Simulation summary

AlCo$_4$Ta in P$\bar{3}$m1 (spin-restricted) was studied in PBE, where its calculated E$_{gap}$ equals 0.0 eV. ordered Ga$_{0.6}$Al$_{0.4}$P$_{0.6}$As$_{0.4}$ in R3m was studied in MACE-MPA-0 (machine-learned potential), where its atomic volume equals 22 Å3/atom. When O4PV (Cmcm) is measured, the ordered moment is 0.8 μB (for V, at 2 K, by neutron diffraction, on a powder). CrVO4-type O$_4$PV in Cmcm (-3.6% uniaxial deformation along [100]) was studied in PBEsol0 (remark: not the ground state), where its max. atomic spin moment m$_s$ equals 1.532 Bohr magnetons. Pb5SSe4 in Immm was studied in mBJ (remark: doubtful), where its harmonic average of the effective mass of holes over crystal directions equals 0.164 m_e. Within PBEsol, ordered Ge$_{0.5}$SiSn$_{0.5}$C in Cm (+1.5% equibiaxial strain in (100), other strain components zero) is found to have a N(E) within ~0.2 eV of E$_F$ of 0.113 states/eV per atom, a strain-induced change in total energy of 6.281 meV per atom and an average in-plane stress (tensile positive) of 4.351 GPa. Hf3N4 in Fd-3m was studied in PBEsol, where its polycrystalline shear modulus in the Voigt-Reuss-Hill approximation equals 96.33 GPa, its VRH Young's modulus equals 254.1 GPa, its single-crystal elastic constant C12 equals 185.7 GPa and its single-crystal elastic constant C44 equals 116.2 GPa. As measured, NbN (δ, cubic, Fm-3m) has a band gap of 0 eV (a metal, no gap). Within PBEsol+SOC, WC-type niobium mononitride is found to have a calculated E$_{gap}$ of 0.0 eV. ordered In$_{0.5}$Ga$_{0.5}$P$_{0.5}$Sb$_{0.5}$ in P3m1 was studied in LDA, where its N(E) within ~0.2 eV of E$_F$ equals 0.164 states/eV per atom and its Fermi-surface average of v$_F$ equals 3.531 10⁵ m/s. Within PBEsol, LaRu3SiSb in P-6m2 is found to have a N(E) within ~0.2 eV of E$_F$ of 0.826 states/eV per atom. Within r2SCAN, B33 ZrNi in Cmcm (at 15 GPa) is found to have a N(E) within ~0.2 eV of E$_F$ of 0.567 states/eV per atom and a Fermi-surface average of v$_F$ of 3.521 10⁵ m/s. CrN$_2$Ta in Imm2 was studied in PBEsol, where its N(E) within ~0.2 eV of E$_F$ equals 0.579 states/eV per atom, its Fermi-surface average of v$_F$ equals 2.558 10⁵ m/s, its spin polarization near the Fermi level equals 16.90 % and its max. atomic spin moment m$_s$ equals 0.206 Bohr magnetons. Within r2SCAN, O$_2$SnZn in P3m1 (remark: doubtful) is found to have a harmonic average of the effective mass of holes over crystal directions of 0.968 m_e.